| Crystal | Symmetry | Case | Method | Remark | Result | lab value |
|---|---|---|---|---|---|---|
| Zn₆MgO₇ | R3m, #160 | Al(Zn) (site 2 of 6), 16.7% Al | r²SCAN | - | cell length a 3.183 Å; c 57.93 Å; ⟨d⟩ from the doped site to its 4 NNs 1.844 Å; relative change in volume per atom 2.539 % | - |
| Al₂Sc₆PO₁₁ | P1, #1 | close pair | HSE | - | cell length a 8.628 Å; cell parameter along the b axis 8.801 Å; c 8.599 Å; minimum distance between the two phosphorus atoms 2.177 Å | - |
| AlV₅ | C2/m, #12 | Ta(V) (site 2 of 3), 1 in 20 | r²SCAN | - | cell length a 4.329 Å; cell parameter along the b axis 12.47 Å; c 3.068 Å; ⟨d⟩ from the doped site to its 14 NNs 2.818 Å; relative change in volume per atom 1.635 % | - |
| AlB2-type ZrB2 | P6/mmm | S substituting for B, 1 in 16 | r²SCAN | - | cell length a 3.197 Å; c 3.580 Å; ⟨d⟩ from the doped site to its 3 NNs 2.017 Å; relative change in volume per atom 2.652 % | - |
| Zn₄Ag₃MgBa₂ | P-4m2, #115 | - | r²SCAN | - | cell length a 4.535 Å; c 11.56 Å | - |
| Y₄SiSe₃ | I4/mmm, #139 | - | r²SCAN | - | cell length a 5.778 Å; c 11.64 Å; mass density 5.305 g/cm3; average nearest-neighbor distance ⟨d_NN⟩ 2.853 Å; shortest interatomic contact 2.791 Å | - |
| Nb₃Se₁₂I | P4/mnc, #128 | - | GGA-PBEsol | - | cell length a 9.402 Å; c 19.03 Å; mass density 5.343 g/cm3; average nearest-neighbor distance ⟨d_NN⟩ 2.480 Å; mean interatomic distance between niobium and its 8 nearest neighbouring atoms 2.650 Å | a = 9.489, c = 19.13 Å (tetragonal) |
| TaFe4Au | F-43m | - | r²SCAN | - | cell length a 6.853 Å | - |
| AsTeS₂ | P1, #1 | I(S) (site 1 of 4), 12.5% I | r2SCAN+D3(BJ) | - | cell length a 4.294 Å; cell parameter along the b axis 5.858 Å; c 9.008 Å; ⟨d⟩ from the doped site to its 2 NNs 2.961 Å; relative change in volume per atom -5.709 % | - |
| SnPd₄Mn₂Sb | R-3m, #166 | Co(Mn), 1 in 8 | r²SCAN | - | cell length a 4.526 Å; c 22.17 Å; ⟨d⟩ from the doped site to its 8 NNs 2.787 Å; relative change in volume per atom -0.574 % | - |
| LiNbO3-type zinc metagermanate | R3c, #161 | In(Zn), 1 in 8 | r²SCAN | - | cell length a 5.066 Å; c 13.23 Å; ⟨d⟩ from the doped site to its 3 NNs 2.073 Å; relative change in volume per atom 3.447 % | - |
| CuPdSc₂ | P4/mmm, #123 | - | r²SCAN | - | cell length a 3.264 Å; c 6.542 Å | - |
| In₃Pd₂Sc₃ | P-62m, #189 | Pb(In), 1 in 9 | r²SCAN | - | cell length a 7.463 Å; c 3.372 Å; ⟨d⟩ from the doped site to its 12 NNs 3.164 Å; relative change in volume per atom 0.560 % | - |
| Na2ThAg2Se4 | C2/m | - | HSE | - | cell length a 15.54 Å; cell parameter along the b axis 4.244 Å; c 7.899 Å; mass density 5.806 g/cm3; average nearest-neighbor distance ⟨d_NN⟩ 2.771 Å; conventional-cell β 117.3 ° | - |
| CoHfSi | Pnma, #62 | Sc(Hf), 1 in 8 | r²SCAN | - | cell length a 6.366 Å; cell parameter along the b axis 3.834 Å; c 7.002 Å; ⟨d⟩ from the doped site to its 16 NNs 2.963 Å; relative change in volume per atom 0.176 % | - |
| PtGa₂In₆O₈ | Fm-3m, #225 | Hg(In), 1 in 12 | r²SCAN | - | cell length a 10.06 Å; ⟨d⟩ from the doped site to its 5 NNs 2.469 Å; relative change in volume per atom 0.793 % | - |
| VCa₅O₆ | C2/m, #12 | - | HSE | not the ground state | cell length a 5.771 Å; cell parameter along the b axis 9.995 Å; c 5.762 Å | - |
| BiGaPt₂Zr₂ | I-42d, #122 | Zn(Ga), 1 in 4 | r²SCAN | - | cell length a 6.360 Å; c 12.69 Å; ⟨d⟩ from the doped site to its 4 NNs 2.722 Å; relative change in volume per atom 0.203 % | - |
| Y2SnN | R-3m | - | r²SCAN | - | cell length a 3.550 Å; c 22.83 Å; mass density 6.207 g/cm3; average nearest-neighbor distance ⟨d_NN⟩ 2.633 Å; shortest interatomic contact 2.436 Å | - |
| Mg₅Ga₂ (pentamagnesium digallide) | C2/c, #15 | Zn(Ga), 1 in 8 | GGA-PBEsol | - | cell length a 9.148 Å; cell parameter along the b axis 13.55 Å; c 5.973 Å; ⟨d⟩ from the doped site to its 10 NNs 2.888 Å; relative change in volume per atom -0.222 % | - |
| Ta₂NaKO₆ | Fm-3m, #225 | Sr(K), 1 in 4 | r²SCAN | - | cell length a 7.945 Å; ⟨d⟩ from the doped site to its 12 NNs 2.761 Å; relative change in volume per atom 0.335 % | - |
| BiSc₂LiO₆ | R3, #146 | Sb(Bi), 14.3% Sb | HSE | - | cell length a 5.348 Å; c 14.53 Å; ⟨d⟩ from the doped site to its 6 NNs 1.994 Å; relative change in volume per atom -0.696 % | - |
| Sc₂LaMg₉ | C2/m, #12 | Zr(Sc), 1 in 6 | r²SCAN | - | cell length a 10.28 Å; cell parameter along the b axis 5.936 Å; c 10.28 Å; ⟨d⟩ from the doped site to its 15 NNs 3.423 Å; relative change in volume per atom -0.494 % | - |
| wolframite indium orthotantalate | - | - | HSE | - | cell length a 4.836 Å; cell parameter along the b axis 5.798 Å; c 5.164 Å | a = 4.832 Å (powder XRD, on the paper's own axes) |